DFT results

Task: estimate the DFT (PBEsol) result for a neutral missing N atom (v_{N}) (site 5 of 6) in trigonal HfZrTi4N6 (space group P3m1) (calculated in a cell of 48 atoms).
Answer: N(E) within ~0.4 eV of E_F 0.385 states/eV per atom

Q: What does PET-OMat-S (machine-learned potential) give for a neutral Cu vacancy (site 3 of 4) in HfZrCu6 (space group Pmm2) (32-atom cell, from the pure elements)?
A: The E_f is 1.02 eV.

Task: estimate the SCAN result for a Cd substitutional on Cu (Cd_{Cu}) in tetragonal LiLa2CuO2S2 (space group P-4m2) (site fraction 1/4).
Answer: calculated maximum gap around the Fermi energy 1.682 eV and calculated HOMO-LUMO gap 0.000 eV

Q: What does DFT (PBEsol) give for the (100) surface of CdHg4Te5 (space group I-4m2) (6.9 Å film)?
A: The E_vac − E_CBM is 4.14 eV.

Task: estimate the r2SCAN meta-GGA result for a rhombohedral HgSnBi2(11-20) slab (space group R-3m) (6.6 Å thick) (remark: doubtful).
Answer: N(E) within ~0.2 eV of E_F 0.422 states/eV per atom

Q: What does DFT-LDA give for a monoclinic MoPAs(110) slab (space group C2/m) (11.8 Å thick) (remark: doubtful: it includes the strain energy of another functional's geometry)?
A: The E_surf is 1.66 J/m^2.

Task: estimate the r²SCAN+D3(BJ) result for a Te substitutional on I (Te_{I}) in orthorhombic Zn2NI (space group Pnma) (site fraction 1/8).
Answer: net spin magnetic moment per cell 1 μB and maximum spin magnetic moment on a single atom 0.425 μB

Q: What does DFT (PBEsol) give for the (100) surface of Rh3Sn4 (space group C2/m) (12.5 Å film)?
A: The N(E) within ~0.2 eV of E_F is 0.482 states/eV per atom.

Task: estimate the PBEsol+DMFT result for a Re substitutional on Fe (Re_{Fe}) in Heusler FeCo2Ge (site fraction 1/8).
Answer: largest persistent d-electron local moment in the paramagnet 2.526 μB and maximum equal-time d-shell moment 2.721 μB

Q: What does r2SCAN meta-GGA give for stannite-type Cu2ZnGeTe4?
A: The calculated maximum gap around the Fermi energy is 0.256 eV and the calculated HOMO-LUMO gap is 0.000 eV.

Q: What does DFT-LDA give for PtPdCu2 (space group Fm-3m) (remark: doubtful: it includes the strain energy of another functional's geometry)?
A: The formation energy per atom is -0.08 eV atom⁻¹.

Q: What does r2SCAN meta-GGA give for triclinic InGaAlAsSb2 (space group P1)?
A: The average bond length from In to its 4 closest atoms is 2.745 Å.

Q: What does HSE06 hybrid DFT give for a tetragonal Co2NiCu(100) slab (space group I-4m2) (5.3 Å thick) (remark: doubtful: it includes the strain energy of another functional's geometry)?
A: The E_surf is 1.64 J/m^2.

Task: estimate the DFT-LDA result for a 2D slab of monoclinic bismuth selenoiodide (space group P2_1/m) (2-layer).
Answer: E_vac − E_CBM 4.92 eV
As measured, BiSeI (Pnma) has an electron affinity of 4.1 eV (film, UPS ionisation energy minus the measured optical gap).

Q: What does MACE-MPA-0 (machine-learned potential) give for orthorhombic Sr10TeSSe8 (space group Cmmm)?
A: The formation energy per atom is -2.04 eV atom⁻¹.

Q: What does HSE06 hybrid DFT give for the neutral Cu interstitial (Cu_{i}) in monoclinic K2Te5 (space group C2/m) (calculated in a cell of 28 atoms)?
A: The calculated HOMO-LUMO gap is 0.000 eV.